DFT results

Ga-I, biaxial ε_∥ = -3.6%, (001) plane by RPBE => computed energy gap 0.00 eV [observed: unstrained Ga (Cmce): band gap 0 eV (a metal, no gap)]
Sc2GaN3 (P4/mmm), keeping the Sc2AlN3 lattice by DFT (PBEsol) => average nearest-neighbour interatomic distance 2.144 angstrom, mean Ga-site bond distance (CN = 6) 2.170 angstrom
HfZrN (Cmmm), biaxial ε_∥ = -2.4%, (100) plane by DFT (PBE) (remark: doubtful) => E_strain 24.84 meV per atom
Ta2CrC3 (C2/m) by DFT (PBEsol) => net magnetic moment μ 0.30 Bohr magnetons per atom
monoclinic In2Ge2O7, at a pressure of 3 GPa by r2SCAN meta-GGA => distance from In to its farthest first-shell neighbor 2.217 angstrom, relative change in volume ΔV/V_0 -2.015 %
Fe5Co4Pt2Ni3 (P4mm), uniaxial strain ε = +3% along [001] by EAM (force field) => volume per atom 11.5 Å³/atom
La4PdZnO8 (C2/m) by DFT (PBE) => mean Zn-site bond distance (CN = 6) 2.107 angstrom
CoCu (Pm-3m) by DFT (PBEsol) => near-Fermi-level density of states (DOS, window half-width ≈ 0.2 eV) 0.848 states/eV per atom, avg. Fermi velocity v_F 3.171 10⁵ m/s, spin polarization ratio near the Fermi energy -71.95 %, max. atomic spin moment m_s 1.407 Bohr magnetons, relative energy vs. the P-6m2 polymorph 115.0 meV per atom
NiAs-type CrSb (P6_3/mmc), +2% [11-20] uniaxial strain, lateral dimensions fixed by DFT (PBE) => computed energy gap 0.00 eV [observed: unstrained CrSb (P63/mmc): band gap 0 eV (metallic, no gap)]
NiO (Fm-3m) by DFT (PBEsol) (remark: not the ground state) => net magnetic moment μ 0.57 Bohr magnetons per atom
face-centered cubic Ru by AM05 => compression modulus 346 GPa [observed: Ru (P63/mmc): bulk modulus 316 GPa]
YLuO3 (P3m1), +3.6% biaxial (0001) strain at constant perpendicular cell length by DFT (PBE) => lowest zone-centre optic mode frequency (negative when imaginary) 104.4 cm^-1, average high-frequency dielectric constant 4.373, orientationally averaged refractive index in the long-wavelength limit 2.091, refractive index difference n_e − n_o -0.022
NaBiSeTe (R3m) by PET-MAD-S 1.6 (machine-learned potential) (remark: without LO-TO splitting) => ω_max(Γ) 152 cm^-1
chalcopyrite AgGaSe2 (I-42d) by DFT (PBEsol) => lowest zone-centre optic mode frequency (negative when imaginary) 24.65 cm^-1
NiPtO4, sheet, +2% biaxial strain in its plane by DFT (PBE) => VBM depth below vacuum 7.30 eV
Sc3Ga2AlN6 (P3m1), +3% biaxial (0001) strain at constant perpendicular cell length by DFT (PBE) => electron band mass 0.24 m_0
WMo3O12 (Pm), +0.75% [100]/[001] shear strain by rev-vdW-DF2 => average nearest-neighbour interatomic distance 1.778 angstrom, shortest Mo nearest-neighbour distance 1.680 angstrom, distance from Mo to its farthest first-shell neighbor 2.130 angstrom
HfVO4 (R-3m) by DFT (PBEsol) => average nearest-neighbour interatomic distance 2.067 angstrom, unit cell dimension a 3.480 angstrom, cell parameter along the c axis 16.71 angstrom, mean V-site bond distance (CN = 8) 2.075 angstrom
P, sheet, +1.6% uniaxial strain along a shortest lattice vector by DFT (PBEsol) (remark: without LO-TO splitting) => ω_max(Γ) 455 cm^-1
EuSrZr2O6 (Cmmm) by PBE+U => unit cell dimension a 8.224 angstrom, lattice constant b 8.230 angstrom, cell parameter along the c axis 4.209 angstrom
rock-salt SnSe by AM05 => volume per atom 26.4 Å³/atom [observed: volume 27.27 Å³/atom (diffraction)]
Tl3NbS2Se2 (Fmm2) by DFT-LDA => computed lowest direct bandgap 1.489 eV
CrI2 (P2_1), biaxial ε_∥ = +1.5%, (010) plane by r²SCAN+D3(BJ) => unit cell dimension a 3.967 angstrom, lattice constant b 13.45 angstrom, cell parameter along the c axis 4.298 angstrom, crystal density 4.978 g/cm³, average nearest-neighbour interatomic distance 2.752 angstrom, shortest I nearest-neighbour distance 2.752 angstrom [observed: unstrained CrI2 (phase not stated): density 5.1 g/cm³ (298 K)]
SnSi3C2Ge2 (Pmm2) by PET-MAD-S 1.6 (machine-learned potential) (remark: doubtful: it relaxed to a cell whose proportions differ from the given one's by over 8%) => G_H 59.28 GPa, Hill-averaged Young's modulus 151.0 GPa
Cu3ZnO4 (Pm-3m) by DFT-LDA (remark: doubtful: it includes the strain energy of another functional's geometry) => formation energy per atom -0.96 eV/atom
HfFeSe (F-43m), uniaxial strain ε = -1.2% along [111] by DFT (PBE) => Fermi-level density of states 0.141 states/eV per atom, E_strain 1.169 meV per atom, longitudinal stress in uniaxial tension (+) or compression (−) -2.028 GPa
TaVO5 (Cmcm), at a pressure of 6 GPa by rev-vdW-DF2 => computed energy gap 1.23 eV
SrPbTiSnO6 (P4mm) by revTPSS (remark: doubtful) => electron band mass 0.71 m_0
Sn3GeO8 (C2/m), biaxial ε_∥ = +4.5%, (010) plane by PET-OMat-S (machine-learned potential) => volume per atom 12.7 Å³/atom
Gd2CuO4 (I4/mmm), uniaxial strain ε = -1% along [110] by DFT (PBEsol) => volume per atom 12.5 Å³/atom [observed: unstrained Gd2CuO4 (I4/mmm): volume 12.85 Å³/atom (diffraction)]
BaMnO3 (R3m) by PET-OMat-S (machine-learned potential) => volume per atom 13.7 Å³/atom [observed: BaMnO3 (P63/mmc): volume 13.54 Å³/atom (diffraction)]
BaSrZr2O6 (Fm-3m), at a pressure of 4 GPa by DFT (PBE) => computed energy gap 3.29 eV